Computed values

compound; symmetry; method; result; expt.
Ga₄AlP₃Sb₂; R3m, no. 160; HISS; "calculated Eg (direct) 0.678 eV; directionally averaged hole effective mass (harmonic mean) 0.206 m₀"; -
Ba₂ZrSnO₆; P4/mmm, no. 123; HSE06 hybrid DFT; calculated Eg (direct) 4.369 eV; BaZr0.5Sn0.5O3 (alloy, Pm-3m): band gap = 4.2 eV (UV-vis diffuse reflectance at room temperature)